Calculated properties

formula & space group & case & method & remark & calculated bandgap [eV] & measured \\
\hline
monoclinic Pb$_{3}$HfO$_{8}$ (lead hafnium oxide) & C2/c & - & HSE & - & 1.67 & - \\
monoclinic BaGeSi$_{5}$N$_{8}$ & Cm & - & HSE & - & 4.64 & - \\
cubic BaSrRhTaO$_{6}$ & F-43m & - & r²SCAN & - & 1.64 & - \\
orthorhombic Rb$_{2}$SnP$_{2}$ (rubidium tin phosphide) & Ibam & - & HSE & - & 1.99 & - \\
tetragonal LiGa$_{2}$PN$_{4}$ & I-4 & - & HSE & - & 4.26 & - \\
antifluorite potassium selenide & - & - & HSE & - & 3.01 & - \\
triclinic Ba$_{5}$In$_{3}$HfTa$_{3}$O$_{18}$ & P-1 & - & r²SCAN & - & 3.15 & - \\
tetragonal NaGaSe$_{2}$ (sodium gallium selenide) & I-42d & start: r²SCAN & GW (G0W0@r2SCAN) & - & 3.44 & - \\
hexagonal ErPt$_{3}$Ga$_{2}$ intermetallic & P6$_{3}$/mmc & - & r²SCAN & 4f levels left out & 0.00 & - \\
K7NdIrTa7O24 & P1 & - & r2SCANh & 4f levels left out & 1.94 & - \\
monoclinic GaB$_{4}$As$_{5}$ & C2 & - & HSE06 with spin-orbit coupling & - & 1.52 & - \\
orthorhombic Hf$_{12}$Os$_{9}$Au$_{5}$ intermetallic & Cmmm & - & r²SCAN & - & 0.00 & - \\
orthorhombic KBaVO$_{3}$(SeO$_{3}$) & Pbcm & - & HSE & - & 3.20 & - \\
Li18ScHf3Zr5N17 & P1 & - & r²SCAN & - & 1.26 & - \\
triclinic Li$_{2}$Y$_{14}$IrO$_{14}$I$_{7}$Br$_{12}$ & P-1 & - & HSE & - & 2.21 & - \\
Hg2ZnBr2Cl2 & C2 & - & HSE & - & 3.50 & - \\
rhombohedral ZnAu$_{3}$O$_{4}$ (zinc gold oxide) & R-3m & - & HSE & - & 1.41 & - \\
monoclinic yttrium niobate & P2/c & - & HSE & - & 4.97 & YNbO4 (monoclinic fergusonite, C2/c): band gap = 4.55 eV (powder, UV-vis diffuse reflectance) \\
AgAuInGaO4 & P2_1/m & - & HSE & - & 1.34 & - \\
monoclinic GdAg$_{7}$V$_{8}$F$_{48}$ (gadolinium silver vanadium fluoride) & C2/m & - & HSE & - & 0.40 & - \\
orthorhombic HfAsN & Cmcm & - & HSE & - & 0.00 & - \\
GeSe & Ama2 & - & HSE & - & 0.71 & GeSe (Pnma): band gap = 1.13 eV (single crystal, room-temperature absorption) \\
monoclinic KGd$_{3}$O$_{2}$NI$_{3}$ & C2/m & - & HSE & - & 3.06 & - \\
monoclinic RbHfAsS & P2$_{1}$/m & start: r²SCAN & GW (G0W0@r2SCAN) & - & 1.11 & - \\